First-principles data

We ran the study of adsorption in HSE06+D4 (starting from r2SCAN+rVV10's structures) on the (11-20) surface of TmAgTe2 [P3m1] (remark: at this coverage) and found that its ΔE$_{ads}$ of H (HSE06-D4) is 1.35 eV. We ran r2SCAN+U+rVV10 on Co1 Mo1 O6 Te1 [P2$_{1}$2$_{1}$2] and found that its volume is 12.8 Å³/atom. Measurements on it find a volume of 12.94 Å³/atom (150 K, diffraction). We ran r²SCAN on a (310)-oriented surface of Al1 Ni1 Ta4 [P4/nbm] (nonmagnetic calculation) and found that its E$_{vac}$ − E$_{F}$ is 4.30 eV. When σ-Ta$_{11}$Al$_{4}$ is calculated with r²SCAN, the formation energy is -0.20 eV/atom.